First-principles data

Crystal & Space group & System & experimental value & Method & Remark & Result \\
\hline
Fe$_6$Mn$_5$Ni & Immm & - & - & PBEsol & doubtful & net spin moment 0.15 μB per atom \\
CH$_4$N$_2$Se & P$\bar{4}$2$_1$m & (001) in-plane biaxial strain of +1% & - & DD-r²SCANH & - & computed E$_g$^dir 6.566 eV \\
Fe$_6$Al$_2$O & Fm$\bar{3}$m & FM configuration & - & AM05 & - & net spin moment 0.84 μB per atom \\
cadmium zirconate & R$\bar{3}$c & - & - & N12 & - & lowest Γ-point phonon frequency excluding acoustic modes (imaginary reported as negative) -76.74 1/cm \\
BaNiSn$_2$ & Cmcm & - & - & HSE06 & without LO-TO splitting & top zone-centre optical mode 191 1/cm \\
Sr$_2$Cu$_3$O$_5$ & Cmmm & +1.6% [100] uniaxial strain & - & PBEsol & - & volume per atom 13.0 Å3/atom \\
wolframite-type nickel molybdate & - & (001) in-plane biaxial strain of -1% & unstrained NiMoO4 (P2/c): band gap 1.7 eV (polycrystal, 295 K, optical reflectance edge) & GW (G₀W₀@r²SCAN) & - & computed band-gap energy 2.53 eV \\
orthorhombic dicalcium stannide & - & - & - & PBEsol & doubtful: it relaxed to a cell whose proportions differ from the given one's by over 8% & E$_f$ -0.69 eV per atom \\
MgGe3S2Se2 & R-3m & - & - & HSE06 & doubtful & average electron effective mass 0.27 m₀ \\
Ti$_2$NbPt & Ama2 & - & - & r²SCAN+rVV10 & - & volume per atom 16.2 Å3/atom \\
Pd5AuCu8 & Amm2 & at 10 GPa & - & optB88-vdW & - & density of states within about 0.4 eV of the Fermi energy 0.390 states/eV per atom \\
6H hexagonal perovskite Ba$_3$SrTa$_2$O$_9$ & - & - & - & r2SCAN & doubtful & directionally averaged hole effective mass (harmonic mean) 4.650 m₀ \\
cobalt(III) chloride & C2/m & - & - & DD-RSH-CAM & - & computed E$_g$^dir 4.415 eV; median photon energy hν for optical transitions 8.350 eV \\
Cu2ZnSiSe4 & Pmn21 & +2% biaxial strain in the (010) plane, other dimensions held & unstrained Cu2ZnSiSe4 (wurtz-stannite, Pmn21): smallest direct gap 2.35 eV (300 K) & HSE06 & - & computed E$_g$^dir 1.554 eV; strain energy E$_s$ 7.583 meV/atom; avg. in-plane stress (+ = tension) 2.839 GPa \\
Mg$_2$Ga$_2$S$_5$ & P$\bar{3}$m1 & (0001) in-plane biaxial strain of -2% & - & HSE06+D3 & - & computed band-gap energy 2.67 eV \\
CoIn$_2$ & Fm$\bar{3}$m & with the lattice vectors of PdIn$_2$ & - & PBEsol & - & B$_0$ 51 GPa \\
CdGeTeO$_6$ & P$\bar{3}$1m & (0001) in-plane biaxial strain of -0.5% & - & r²SCAN+D3(BJ) & - & volume per atom 12.3 Å3/atom \\
ordered InAs$_{0.4}$P$_{0.4}$Sb$_{0.2}$ & P1 & 67% unlike-species pairs, P1 ordering & - & r2SCAN & - & volume per atom 28.5 Å3/atom \\
Pt$_5$GaAs & P4/mmm & - & - & r2SCAN & - & computed band-gap energy 0.00 eV \\
RuNiPt5Al & Pmm2 & - & - & SevenNet-l3i5 (machine-learned potential) & - & lowest Γ-point phonon frequency excluding acoustic modes (imaginary reported as negative) 64.26 1/cm \\
TiCr2S6 & C2/m & +1.5% uniaxial strain along [010] & - & TASK & - & net spin moment 0.48 μB per atom \\
Zn$_4$Hg$_3$Se$_3$Te$_4$ & R3m & - & - & PET-OMAD-S (machine-learned potential) & - & polycrystalline shear modulus in the Voigt-Reuss-Hill approximation 16.96 GPa; polycrystalline Young's modulus (Hill) 45.48 GPa; c$_{11}$ 69.36 GPa; c$_{12}$ 32.88 GPa; c$_{13}$ 34.10 GPa; c$_{33}$ 91.83 GPa \\
MgLaNi2Al2 & P-3m1 & - & - & PBEsol & - & E$_f$ -0.39 eV per atom \\
ordered Li$_2$BiAlSe$_{1.5}$S$_{2.5}$ & P1 & - & - & PBEsol & - & E$_f$ -0.89 eV per atom \\